First-principles data

We ran GGA-PBEsol on orthorhombic IrMnSrAs2 (F222, No. 22) (under uniaxial strain of -0.8% in the [001] direction) and found that its average volume per atom is 19 A^3/atom.
We ran GGA-PBEsol on orthorhombic CoHf15 (Cmmm, No. 65) and found that its D_calc is 13.74 g cm⁻³, its mean nearest-neighbor separation is 2.883 Å, its lattice parameter a is 7.293 Å, its lattice parameter b is 9.602 Å, its cell parameter along the c axis is 9.442 Å and its Hf-site bond length averaged over the 8 nearest neighbours is 3.012 Å.
When monoclinic Cr5RbS8 (C2/m, No. 12) is calculated with PBEsol+DMFT, the highest long-lived on-site d-electron moment in the paramagnetic (PM) phase is 3.068 μ_B and the largest unscreened (instantaneous) d-shell local moment is 3.290 μ_B.
When monoclinic Bi4CsTe6 (C2/m, No. 12) (+1% biaxial strain parallel to (100)) is calculated with GGA-PBEsol, the orientationally averaged effective hole mass (harmonic average) is 0.134 m_e, the energy relative to the unstrained structure is 1.497 meV/atom and the average in-plane stress (tensile positive) is 0.648 GPa.
When InAl4N2P3 (R3m) (+2% biaxial strain in the (0001) plane, other dimensions held) is calculated with HSE06, the calculated bandgap is 0.6 eV.
When cubic Pt2Li (Fd-3m, No. 227) is calculated with SevenNet-0 (machine-learned potential), the ΔE_f is -0.4 eV/atom.
We ran LDA (VWN) on Ge and found that its calculated bandgap is 0.0 eV.
When orthorhombic Al4InAsSb4 (Imm2, No. 44) is calculated with r²SCAN, the average volume per atom is 29 A^3/atom.
When rhombohedral TaS2 (R-3m, No. 166) (at a pressure of 6 GPa) is calculated with vdW-DF-cx, the DOS within ~0.2 eV of E_F is 0.455 states/eV per atom and the average electron speed at the Fermi level is 5.746 10⁵ m/s.
When La2Y4Li5Cu (I4/mmm) is calculated with vdW-DF2, the DOS within ~0.4 eV of E_F is 1.215 states/eV per atom.
We ran r²SCAN+rVV10 on TaPtSe2Te2 (P-3m1) and found that its second-order elastic constant C33 is 30.26 GPa, its second-order elastic constant C44 is 15.42 GPa and its Poisson's ratio from the Hill-averaged bulk and shear moduli is 0.242.
We ran r²SCAN on orthorhombic CuRh2NbTi (Ama2, No. 40) (at the lattice parameters of TiNbCo2Cu) and found that its mean nearest-neighbor separation is 2.417 Å and its avg. 1NN shell distance (Rh site) is 2.582 Å.
We ran r²SCANh on triclinic C12H4I4Se2S4 (P-1, No. 2) and found that its calculated minimum direct band gap is 0.252 eV.
When orthorhombic Mn4BeSe3Te2 (Imm2, No. 44) is calculated with GGA-PBEsol (remark: not the ground state), the DOS within ~0.2 eV of E_F is 0.425 states/eV per atom, the electron spin polarization in an energy window around E_F is -50.80 % and the largest on-site spin moment is 4.290 μ_B.
When Ba3Al2In4 (C2/m) (at 3 GPa) is calculated with r²SCAN-L, the DOS within ~0.2 eV of E_F is 0.476 states/eV per atom.
We ran HSE06 on trigonal SnCd2SSe2 (P-3m1, No. 164) (remark: doubtful) and found that its calculated bandgap is 0.2 eV.
We ran vdW-DF on monoclinic YLa7O12 (Pm, No. 6) (at a pressure of 6 GPa) and found that its calculated bandgap is 2.4 eV.
When trigonal Sn3ZrSe8 (P-3m1, No. 164) is calculated with LDA (remark: without LO-TO splitting), the highest phonon wavenumber at q = 0 (without LO–TO splitting) is 245 1/cm.
We ran LDA on trigonal CuAuBr6 (P-3, No. 147) (remark: doubtful: it includes the strain energy of another functional's geometry) and found that its ΔE_f is -0.4 eV/atom.
When ZnTi2Te4 (C2/m) is calculated with N12, the calculated bandgap is 0.0 eV.
We ran r²SCAN on Mg2HgZn2Te5 (I-4m2) and found that its calculated minimum direct band gap is 1.417 eV.
We ran r²SCAN on trigonal In6N2P3As (P3m1, No. 156) and found that its B_0 is 77 GPa.
We ran GGA-PBEsol on Co5Al6 (Immm) (remark: without LO-TO splitting) and found that its highest phonon wavenumber at q = 0 (without LO–TO splitting) is 405 1/cm.
When PbSnSe2 (Amm2) (+1% uniaxial strain along [010]) is calculated with r²SCAN+rVV10, the longest Pb bond length in the first coordination shell is 3.060 Å and the average transverse strain is -0.294 %.
When cubic SnMg7 (Fm-3m, No. 225) (+1% biaxial strain parallel to (001)) is calculated with r²SCAN, the average volume per atom is 23 A^3/atom.
We ran HSE06 on Y2Ga4ScAlN8 (Amm2) (-3% uniaxial strain along [001], other dimensions held) and found that its calculated minimum direct band gap is 3.104 eV and its median photon energy hν for optical transitions is 7.808 eV.
When V3WCo2Ge3 (Amm2) is calculated with AM05, the DOS within ~0.2 eV of E_F is 0.916 states/eV per atom.
We ran PBEsol+U on tetragonal Ti2SrBaO6 (P4/mmm, No. 123) and found that its calculated minimum direct band gap is 2.132 eV. In the lab, Ti2SrBaO6 (alloy, Pm-3m) shows a smallest direct gap of 3.96 eV (film, optical transmittance).
We ran HSE12s+SOC on rhombohedral W2Ta5 (R-3m, No. 166) and found that its calculated bandgap is 0.0 eV.
When Sc4In3N7 (I4/mmm) (at 12 GPa) is calculated with PET-OMAD-S (machine-learned potential), the average volume per atom is 11 A^3/atom.
We ran GW (G0W0@r²SCAN) on C10H10Br6IN2P (C2/m) (at 3 GPa) and found that its calculated minimum direct band gap is 2.289 eV.
We ran PET-OMat-S (machine-learned potential) on tetragonal SnCu4Mg3 (I4/mmm, No. 139) (remark: without LO-TO splitting) and found that its highest phonon wavenumber at q = 0 (without LO–TO splitting) is 280 1/cm.